{"formula": "B2CO", "sg": "I-42d", "case": "at 2.5 GPa", "xc": "DFT (PBEsol)", "atomic volume [Å^3/atom]": 6.3}
{"formula": "tetragonal RbScO2", "sg": "I-42d", "xc": "MACE-MPA-0 (machine-learned potential)", "atomic volume [Å^3/atom]": 19.7, "measured": "RbScO2 (P63/mmc): volume = 14.63 Å³/atom (diffraction)"}
{"formula": "TiWSSe3", "sg": "P3m1", "xc": "GFN1-xTB (tight binding)", "remark": "doubtful: it relaxed to a cell whose proportions differ from the given one's by over 8%", "atomic volume [Å^3/atom]": 18.3}
{"formula": "Sc3FeO", "sg": "Pm-3m", "xc": "MACE-MPA-0 (machine-learned potential)", "atomic volume [Å^3/atom]": 17.5}
{"formula": "rhombohedral NaAg2InCl6", "sg": "R3", "xc": "r2SCAN+D3(BJ)", "atomic volume [Å^3/atom]": 23.7}
{"formula": "tetragonal ScAlGa", "sg": "I4/mmm", "xc": "DFT-LDA", "atomic volume [Å^3/atom]": 17.3}
{"formula": "Ge2N2O", "sg": "Cmc21", "xc": "r2SCAN meta-GGA", "atomic volume [Å^3/atom]": 13.8, "measured": "volume = 13.68 Å³/atom (diffraction)"}
{"formula": "Pb2SnS2Se", "sg": "P3m1", "xc": "HSE06 hybrid DFT", "atomic volume [Å^3/atom]": 26.8}
{"formula": "orthorhombic CaScZn4", "sg": "Pmmm", "case": "+1% isotropic strain within the (001) plane", "xc": "DFT (PBEsol)", "atomic volume [Å^3/atom]": 18.5}
{"formula": "tetragonal HfNb2WO10", "sg": "P4mm", "xc": "r2SCAN+rVV10", "atomic volume [Å^3/atom]": 14.2}
{"formula": "cubic TiRh7", "sg": "Fm-3m", "xc": "HSEsol", "atomic volume [Å^3/atom]": 13.3}
{"formula": "rhombohedral La2O3", "sg": "R-3c", "xc": "optB88-vdW", "atomic volume [Å^3/atom]": 17.9, "measured": "La2O3 (Ia-3): volume = 18.62 Å³/atom (diffraction)"}
{"formula": "cubic VPt", "sg": "Pm-3m", "xc": "r2SCAN meta-GGA", "atomic volume [Å^3/atom]": 15.1, "measured": "VPt (P4/mmm): volume = 14.08 Å³/atom (diffraction)"}
{"formula": "trigonal Ti2AgAl3", "sg": "P3m1", "xc": "AM05", "atomic volume [Å^3/atom]": 16.4}
{"formula": "rhombohedral SnGe3", "sg": "R-3m", "xc": "r2SCAN+rVV10", "atomic volume [Å^3/atom]": 25.5}
{"formula": "orthorhombic Zr4NiCu", "sg": "Cmmm", "xc": "r2SCAN meta-GGA", "atomic volume [Å^3/atom]": 18.9}
{"formula": "epsilon-TaN", "sg": "P-62m", "case": "+0.8% isotropic strain within the (0001) plane", "xc": "HSE06 hybrid DFT", "atomic volume [Å^3/atom]": 11.4, "measured": "unstrained TaN (P-62m): volume = 11.34 Å³/atom (diffraction)"}
{"formula": "Cs2CdH4", "sg": "I4/mmm", "xc": "WC", "atomic volume [Å^3/atom]": 19.3}
{"formula": "tetragonal BaCa2PAs", "sg": "P4mm", "xc": "SCAN", "atomic volume [Å^3/atom]": 36.2}
{"formula": "alpha-GeSe", "sg": "Pnma", "case": "uniaxial strain ε = +0.5% along [010]", "xc": "r2SCAN+rVV10", "atomic volume [Å^3/atom]": 23.8, "measured": "unstrained GeSe (Pnma): volume = 22.57 Å³/atom (diffraction)"}
{"formula": "trigonal Ga2Al2N3P", "sg": "P3m1", "xc": "rev-vdW-DF2", "atomic volume [Å^3/atom]": 13.0}
{"formula": "cubic Cd3ZnS4", "sg": "P-43m", "xc": "AM05", "atomic volume [Å^3/atom]": 23.3}
{"formula": "Zr3RhGa3Ge2", "sg": "P-62m", "xc": "r2SCAN meta-GGA", "atomic volume [Å^3/atom]": 17.2}
{"formula": "cubic Cd4Se3S", "sg": "P-43m", "xc": "PET-OMAD-S+D3(BJ) (machine-learned potential)", "atomic volume [Å^3/atom]": 26.4}